At the GGA-PBE level, HfRe₂ (Fd3̄m, No. 227) shows a V/N of 17.4 Å³ per atom.
According to r2SCAN+U, RbCrHfF₇ (Amm2, No. 38) has a V/N of 15.0 Å³ per atom.
According to r²SCAN, Hf₉Ni₁₁ (I4/m, No. 87) has a V/N of 15.4 Å³ per atom.
According to HSE, Mg₄Ni₂GeO₈ (I4/mmm, No. 139) has a V/N of 9.7 Å³ per atom.
According to r²SCAN, KNiH₃ (Pm3̄m, No. 221) has a V/N of 9.8 Å³ per atom.
According to GGA-PBE, Lu₂Zn₁₇ (R3̄m, No. 166) has a V/N of 15.8 Å³ per atom. In experiments on it, the volume is 15.85 Å³/atom (diffraction).
At the HSEsol level, CsBeAuS₂ (Cmme, No. 67) shows a V/N of 23.5 Å³ per atom.
At the r2SCAN+rVV10 level, SnS4 (P-1) shows a V/N of 24.8 Å³ per atom.
At the r2SCAN+U level, NiGaF6 (P-1) shows a V/N of 11.1 Å³ per atom.
At the r²SCAN level, LuRu₂CP (Cmcm, No. 63) shows a V/N of 14.2 Å³ per atom.
At the r2SCAN+U level, Rb2LiCeF6 (Fm-3m) shows a V/N of 16.6 Å³ per atom.
According to r²SCAN, TlCu2S2 (I4/mmm) has a V/N of 19.2 Å³ per atom. Experimentally, it has a volume of 19.09 Å³/atom (diffraction).